Simulation summary

compound	space group	system	theory	remark	atomic volume [Å³/atom]	observed
ZnCdSrAs2	P3m1	(0001) biaxial strain, ε = +3%	PBE	-	26.1	-
β-chromium(III) phosphate	Cmcm	(001) biaxial strain, ε = +3%	PBEsol	not the ground state	10.6	unstrained CrPO4 (Imma): volume = 11.74 Å³/atom (diffraction)
type-VIII clathrate silicon	-	at a pressure of 2 GPa	spline MEAM (force field)	-	21.4	Si (Fd-3m) at ambient pressure: volume = 20.02 Å³/atom (diffraction)
SnZr2Sr3O9	P4/mmm	at a pressure of 4 GPa	PBE	-	14.0	-